crystal & space group & method & result & measured \\
\hline
CaNiOs2O8 & Cmmm & hybrid DFT (HSE06) & largest sphere-integrated Ni moment magnitude 1.71 μB & - \\
CuMg$_{14}$MnO$_{16}$ & P4/mmm, No. 123 & hybrid DFT (HSE06) & largest sphere-integrated Mn moment magnitude 4.00 μB; largest sphere-integrated Cu moment magnitude 0.55 μB; largest sphere-integrated O moment magnitude 0.11 μB & - \\
RbTi$_{2}$Br$_{6}$ & C2/m, No. 12 & hybrid DFT (HSE06) & largest sphere-integrated Ti moment magnitude 1.24 μB & - \\
Li2MnBr6 & P-31m & hybrid DFT (HSE06) & largest sphere-integrated Mn moment magnitude 3.57 μB & - \\
Y$_{6}$FeBr$_{10}$ & P-1, No. 2 & hybrid DFT (HSE06) & largest sphere-integrated Fe moment magnitude 1.54 μB; largest sphere-integrated Y moment magnitude 0.19 μB & - \\
PaHSI & R3m & hybrid DFT (HSE06) & largest sphere-integrated Pa moment magnitude 0.78 μB & - \\
Ag$_{2}$ZrTi$_{2}$S$_{6}$ & P-31m, No. 162 & hybrid DFT (HSE06) & largest sphere-integrated Ti moment magnitude 0.77 μB & - \\
NiAsSe & P2$_{1}$/c, No. 14 & hybrid DFT (HSE06) & largest sphere-integrated Ni moment magnitude 1.02 μB & - \\
CaV3O(PO4)3 & P21 & hybrid DFT (HSE06) & largest sphere-integrated V moment magnitude 1.59 μB & - \\
Y$_{2}$NiMnO$_{6}$ & C2/m, No. 12 & hybrid DFT (HSE06) & largest sphere-integrated Mn moment magnitude 2.70 μB; largest sphere-integrated Ni moment magnitude 1.66 μB & Y2NiMnO6 (P21/c): ordered moment = 3.12 μB (for Mn, 10 K, neutron powder diffraction), ordered moment = 1.77 μB (for Ni, 10 K, neutron powder diffraction) \\
Th$_{3}$SnN$_{3}$ & C2/m, No. 12 & hybrid DFT (HSE06) & largest sphere-integrated Sn moment magnitude 0.11 μB & - \\
NiSe$_{2}$O$_{5}$ & Pbcn, No. 60 & hybrid DFT (HSE06) & largest sphere-integrated Ni moment magnitude 1.74 μB & - \\
C$_{26}$H$_{26}$Cu$_{2}$N$_{8}$O$_{8}$ & P-1, No. 2 & hybrid DFT (HSE06) & largest sphere-integrated Cu moment magnitude 0.73 μB & - \\
BiSc$_{2}$IrO$_{8}$ & Cmmm, No. 65 & hybrid DFT (HSE06) & largest sphere-integrated Ir moment magnitude 0.88 μB; largest sphere-integrated O moment magnitude 0.19 μB & - \\
CoAuF$_{5}$ & C2/c, No. 15 & hybrid DFT (HSE06) & largest sphere-integrated Co moment magnitude 2.61 μB & - \\
Ac2ZnFeO6 & C2/m & hybrid DFT (HSE06) & largest sphere-integrated Fe moment magnitude 3.62 μB & - \\
PaBr2Cl2 & Cmmm & hybrid DFT (HSE06) & largest sphere-integrated Pa moment magnitude 0.90 μB & - \\
NaIn$_{2}$WF$_{8}$ & C2/m, No. 12 & hybrid DFT (HSE06) & largest sphere-integrated W moment magnitude 0.92 μB & - \\
K$_{2}$(BF$_{4}$)F$_{2}$ & Cm, No. 8 & hybrid DFT (HSE06) & largest sphere-integrated F moment magnitude 0.48 μB & - \\
tetragonal trirutile CrTa$_{2}$O$_{6}$ & - & hybrid DFT (HSE06) & largest sphere-integrated Cr moment magnitude 2.87 μB; largest sphere-integrated Ta moment magnitude 0.13 μB & - \\
Cu$_{2}$NbSe$_{4}$ & P-42m, No. 111 & hybrid DFT (HSE06) & largest sphere-integrated Se moment magnitude 0.13 μB; largest sphere-integrated Cu moment magnitude 0.12 μB & - \\
YMn4Am3O12 & Pm & hybrid DFT (HSE06) & largest sphere-integrated Am moment magnitude 5.41 μB; largest sphere-integrated Mn moment magnitude 3.31 μB & - \\
CeAg2SnBr8 & P2/m & hybrid DFT (HSE06) & largest sphere-integrated Ce moment magnitude 0.99 μB; largest sphere-integrated Sn moment magnitude 0.12 μB & - \\
Cs3TlCr2Br9 & P-3m1 & hybrid DFT (HSE06) & largest sphere-integrated Cr moment magnitude 3.32 μB & - \\